Calculated properties

DFT (PBEsol) gives orthorhombic Fe-Pd-Ni compound Fe₂PdNi₉ (Cmmm) a density of 9.461 g/cm³, a mean distance to the nearest neighbour of 2.448 Å, a lattice constant a of 4.997 Å, a lattice constant b of 14.99 Å, a lattice constant c of 3.497 Å and a mean distance from the Pd site to its 12 nearest neighbours of 2.531 Å.

r2SCAN meta-GGA predicts that Ga2In3AlN6 (Amm2) has a density of 7.491 g/cm³, a mean distance to the nearest neighbour of 2.106 Å, a lattice constant a of 4.463 Å, a lattice constant b of 4.477 Å, a lattice constant c of 13.20 Å and a mean distance from the Ga site to its 6 nearest neighbours of 2.198 Å.

r2SCAN meta-GGA predicts that rhombohedral ordered Ti₀.₅Zr₀.₅O₂ (R3̄m) has a density of 5.544 g/cm³, a mean distance to the nearest neighbour of 2.080 Å, a lattice constant a of 3.532 Å, a lattice constant c of 33.78 Å and a mean distance from the Ti site to its 8 nearest neighbours of 2.102 Å. Experiment gives Ti0.5Zr0.5O2 (orthorhombic, Pbcn) a density of 5.15 g/cm³ (theoretical density from unit cell).

r2SCAN meta-GGA gives rock-salt ScP a density of 3.343 g/cm³, a mean distance to the nearest neighbour of 2.662 Å, a lattice constant a of 5.324 Å and a mean distance from the P site to its 6 nearest neighbours of 2.662 Å. Measurements on it find a density of 3.28 g/cm³ (X-ray) and a = 5.312 Å (X-ray diffraction).

DFT (PBE) predicts that NbZrTaSe6 (P3m1) has a density of 7.290 g/cm³, a mean distance to the nearest neighbour of 2.681 Å, a lattice constant a of 4.775 Å, a lattice constant c of 9.677 Å and a mean distance from the Se site to its first shell of neighbours of 2.989 Å.

DFT (PBEsol) gives trigonal yttrium gallium nitride Y₃GaN₄ (P3m1) a density of 5.093 g/cm³, a mean distance to the nearest neighbour of 2.145 Å, a lattice constant a of 3.762 Å, a lattice constant c of 10.44 Å and a mean distance from the Y site to its 4 nearest neighbours of 2.236 Å.

DFT (PBE) predicts that tetragonal calcium lead tin oxide CaPbSn₂O₆ (I4̄2m) has a density of 7.149 g/cm³, a mean distance to the nearest neighbour of 2.178 Å, a lattice constant a of 5.689 Å, a lattice constant c of 8.335 Å and a mean distance from the Ca site to its 8 nearest neighbours of 2.651 Å.

DFT (PBE) predicts that CdNbSb2 (P3m1) has a density of 6.605 g/cm³, a mean distance to the nearest neighbour of 2.783 Å, a lattice constant a of 4.628 Å, a lattice constant c of 6.082 Å and a mean distance from the Nb site to its 4 nearest neighbours of 2.832 Å.

PBE+D3(BJ) predicts that trigonal W₃VSSe₇ (P3m1) has a density of 8.482 g/cm³, a mean distance to the nearest neighbour of 2.500 Å, a lattice constant a of 3.265 Å, a lattice constant c of 25.18 Å and a mean distance from the V site to its 6 nearest neighbours of 2.473 Å.

DFT (PBE) predicts that rhombohedral La-Au-Ag-Al compound La₂Au₄AgAl (R3̄m) has a density of 10.98 g/cm³, a mean distance to the nearest neighbour of 2.853 Å, a lattice constant a of 5.159 Å, a lattice constant c of 23.64 Å and a mean distance from the Al site to its 2 nearest neighbours of 2.632 Å.

DFT (PBE) predicts that orthorhombic ordered TiSi₀.₇₅Ge₀.₂₅ (Pmmm) has a density of 4.819 g/cm³ and a mean distance to the nearest neighbour of 2.628 Å.

DFT (PBEsol) gives hexagonal WSi2 (P6222) a density of 9.945 g/cm³, a mean distance to the nearest neighbour of 2.564 Å, a lattice constant a of 4.583 Å, a lattice constant c of 6.611 Å and a mean distance from the W site to its 10 nearest neighbours of 2.618 Å. As measured, it has a density of 10.12 g/cm³ (CrSi2 type (C40), X-ray density) and a = 4.614, c = 6.414 Å (CrSi2 type, hexagonal, 300 K).

DFT (PBE) predicts that orthorhombic Mn-Pd-Pt-Ni compound MnPdPtNi (Pmmm) has a density of 12.40 g/cm³, a mean distance to the nearest neighbour of 2.675 Å, a lattice constant a of 3.707 Å, a lattice constant b of 3.858 Å, a lattice constant c of 3.885 Å and a mean distance from the Pd site to its 12 nearest neighbours of 2.699 Å.

DFT (PBEsol) gives trigonal ordered In₀.₇₅Ga₀.₂₅N (P3m1) a density of 6.746 g/cm³, a mean distance to the nearest neighbour of 2.072 Å, a lattice constant a of 3.448 Å, a lattice constant c of 11.24 Å and a shortest distance from Ga to another atom of 1.929 Å.

DFT (PBEsol) predicts that cubic GeTe (Fm3̄m) has a density of 6.492 g/cm³, a mean distance to the nearest neighbour of 2.948 Å, a lattice constant a of 5.895 Å and a shortest distance from Ge to another atom of 2.948 Å. As measured, it has a density of 6.14 g/cm³ (halite) and a = 6.02 Å (cubic).

DFT (PBEsol) gives tetragonal barium tin titanium oxide BaSnTi₂O₆ (P4/mmm) a density of 6.090 g/cm³, a mean distance to the nearest neighbour of 2.122 Å, a lattice constant a of 3.940 Å, a lattice constant c of 7.864 Å and a mean distance from the Sn site to its 12 nearest neighbours of 2.766 Å.

DFT (PBEsol) predicts that orthorhombic Pd-Co compound PdCo₂ (Immm) has a density of 10.40 g/cm³, a mean distance to the nearest neighbour of 2.486 Å, a lattice constant a of 2.588 Å, a lattice constant b of 3.494 Å, a lattice constant c of 7.917 Å and a mean distance from the Co site to its 12 nearest neighbours of 2.561 Å.

DFT (PBEsol) predicts that wurtzite AlSb has a density of 4.235 g/cm³, a mean distance to the nearest neighbour of 2.663 Å, a lattice constant a of 4.341 Å, a lattice constant c of 7.148 Å and a mean distance from the Sb site to its 4 nearest neighbours of 2.666 Å. As measured, AlSb (cubic, F-43m) has a density of 4.26 g/cm³ (298 K).

DFT (PBEsol) predicts that orthorhombic AuInSTe (I2₁2₁2₁) has a density of 7.050 g/cm³, a mean distance to the nearest neighbour of 2.553 Å, a lattice constant a of 6.003 Å, a lattice constant b of 6.069 Å, a lattice constant c of 12.19 Å and a mean distance from the Au site to its 4 nearest neighbours of 2.600 Å.

DFT (PBE) gives cubic Li-Ca-Mg compound LiCa₂Mg (Fm3̄m) (-0.5% biaxial strain in the (001) plane) a density of 1.476 g/cm³, a mean distance to the nearest neighbour of 3.440 Å, a shortest distance from Li to its first shell of neighbours of 3.440 Å, a longest distance from Li to its first shell of neighbours of 3.440 Å and a strain normal to the (001) plane of 0.696 %.

r2SCAN meta-GGA gives In4O4TeSe (Cmmm) a density of 7.120 g/cm³, a mean distance to the nearest neighbour of 2.398 Å, a lattice constant a of 5.414 Å, a lattice constant b of 11.61 Å, a lattice constant c of 5.414 Å and a mean distance from the In site to its 4 nearest neighbours of 2.177 Å.

DFT (PBE) predicts that monoclinic AgGaB₄C₄ (P2/m) has a density of 4.214 g/cm³, a mean distance to the nearest neighbour of 1.688 Å, a lattice constant a of 4.729 Å, a lattice constant b of 2.778 Å, a lattice constant c of 8.212 Å and a β of the conventional cell of 100.8 °.

DFT (PBEsol) gives tetragonal aluminum niobium oxide AlNbO₄ (P4̄m2) a density of 5.232 g/cm³, a mean distance to the nearest neighbour of 1.901 Å, a lattice constant a of 3.377 Å, a lattice constant c of 5.118 Å and a mean distance from the Al site to its 4 nearest neighbours of 1.901 Å.

DFT (PBEsol) gives hexagonal ordered Ge₀.₅Si₀.₅O₂ (P6̄m2) a density of 2.358 g/cm³ and a mean distance to the nearest neighbour of 1.647 Å.